Task: estimate the RPBE result for cubic silicon hexaboride.
Answer: lattice constant a 4.157 Å
Measurements on it find a = 4.13 Å (diffraction).

Q: What does r2SCAN+D4 give for Fe2As in P4/nmm?
A: The bulk modulus B_0 is 110 GPa.
In experiments on it, the bulk modulus is 168.6 GPa (high-pressure synchrotron X-ray diffraction).